Simulation summary

PBEsol+D3 run on C10H12N4O5Se (P1) (remark: doubtful) finished: harmonic average of the effective mass of holes over crystal directions = 4.061 m_0
PBEsol run on In₃Al₂PSb₄ (C2) finished: harmonic average of the effective mass of holes over crystal directions = 0.086 m_0
mBJ run on Ag₂CdSnSe₂Te₂ (C2) finished: harmonic average of the effective mass of holes over crystal directions = 0.312 m_0
r2SCAN run on AgMgPS₂O₂ (C2) finished: harmonic average of the effective mass of holes over crystal directions = 1.248 m_0
r²SCAN+rVV10 run on HgB₂C₈N₈ (P-3m1), pressure: 1.5 GPa (remark: doubtful) finished: harmonic average of the effective mass of holes over crystal directions = 3.905 m_0
r²SCAN+D3(BJ) run on C₇H₇ClO₄ (P-1) (remark: doubtful) finished: harmonic average of the effective mass of holes over crystal directions = 5.164 m_0
TM run on WSe2 (P-6m2) finished: harmonic average of the effective mass of holes over crystal directions = 0.995 m_0; vs lab value: WSe2 (1H monolayer, P63/mmc): hole mass = 0.42 m_e (monolayer, doped, scanning SET compressibility)
TASK run on InAlO₃ (R3c) finished: harmonic average of the effective mass of holes over crystal directions = 2.737 m_0
rVV10 run on C₆H₁₄N₈NiO₂ (P2₁/c), pressure: 4 GPa (remark: doubtful) finished: harmonic average of the effective mass of holes over crystal directions = 4.112 m_0
LAK run on GaB₂N₂As (Fmm2), fixed AlB₂N₂As cell (remark: doubtful) finished: harmonic average of the effective mass of holes over crystal directions = 0.897 m_0
vdW-DF2 run on strontium metaniobate (P-31m) (remark: doubtful) finished: harmonic average of the effective mass of holes over crystal directions = 3.382 m_0
r2SCAN run on CsK₂Au₃C₆ (C2/m) finished: harmonic average of the effective mass of holes over crystal directions = 0.709 m_0
vdW-DF3-opt2 run on NaAu₃ZrTe₄ (Imm2) (remark: doubtful: the gap is so narrow that the bands may be inverted) finished: harmonic average of the effective mass of holes over crystal directions = 0.500 m_0
r2SCAN run on Mg₂AgGaTe₃Se (Cm) finished: harmonic average of the effective mass of holes over crystal directions = 0.416 m_0, polycrystalline shear modulus in the Voigt-Reuss-Hill approximation = 15.73 GPa, E_VRH = 42.13 GPa, polycrystalline Poisson's ratio ν (Hill average) = 0.339, longitudinal wave velocity of the polycrystalline aggregate = 3.707 km s⁻¹
rVV10 run on CaB₂Se₄ (I4/m), fixed CaB₂S₄ cell finished: harmonic average of the effective mass of holes over crystal directions = 0.635 m_0
PBEsol run on Li₂ZnGeS₄ (I-42m) (remark: doubtful) finished: harmonic average of the effective mass of holes over crystal directions = 1.310 m_0
OFR2 run on ClF5 (Cmc21) (remark: doubtful) finished: harmonic average of the effective mass of holes over crystal directions = 3.910 m_0
N12 run on Rb2CaMgSb2 (Ima2) (remark: doubtful) finished: harmonic average of the effective mass of holes over crystal directions = 1.392 m_0
PBEsol run on ZnY₂SnN₄ (I-42m) finished: harmonic average of the effective mass of holes over crystal directions = 1.815 m_0
SCAN run on InAlTe2 (Cm) finished: harmonic average of the effective mass of holes over crystal directions = 0.530 m_0
TASK run on rock-salt zinc oxide, uniaxially strained by -1% along [111] (remark: doubtful) finished: harmonic average of the effective mass of holes over crystal directions = 0.794 m_0; vs lab value: unstrained ZnO (P63mc): hole mass = 0.59 m_e (overall value)
HISS run on sodium tantalate (Pm-3m), fixed NaUO₃ cell (remark: doubtful) finished: harmonic average of the effective mass of holes over crystal directions = 1.568 m_0
r²SCAN+D3(BJ) run on C4H8N2O2Se (P-1), at 1.5 GPa (remark: doubtful) finished: harmonic average of the effective mass of holes over crystal directions = 3.021 m_0
LDA run on IBr₃ (P-1), pressure: 1 GPa finished: harmonic average of the effective mass of holes over crystal directions = 1.727 m_0
PBEsol run on GaAlPAs (P3m1) finished: harmonic average of the effective mass of holes over crystal directions = 0.195 m_0
PBEsol run on Rb₂SBr₄ (I4/mmm) (remark: doubtful: two programs disagree under PBEsol) finished: harmonic average of the effective mass of holes over crystal directions = 5.768 m_0
LDA run on SrPb₂SnTe₃S (Pm), fixed CaPb₂SnTe₃S cell (remark: doubtful) finished: harmonic average of the effective mass of holes over crystal directions = 0.121 m_0
GLLB-SC run on BeZn3Se4 (P-43m), +3% uniaxial strain along [001], other dimensions held finished: harmonic average of the effective mass of holes over crystal directions = 0.363 m_0
PBEsol run on K₂Ge₂Br₄ICl (Pm) (remark: doubtful) finished: harmonic average of the effective mass of holes over crystal directions = 1.453 m_0
LDA run on MgAg2F8 (I422) (remark: doubtful) finished: harmonic average of the effective mass of holes over crystal directions = 2.217 m_0
LDA+U run on Ti₄Co₃IrBi₄ (P-43m) finished: harmonic average of the effective mass of holes over crystal directions = 0.627 m_0, median energy of optical transitions = 2.572 eV
r2SCAN run on Li2SrCaMg2Si2N6 (C2) finished: harmonic average of the effective mass of holes over crystal directions = 1.403 m_0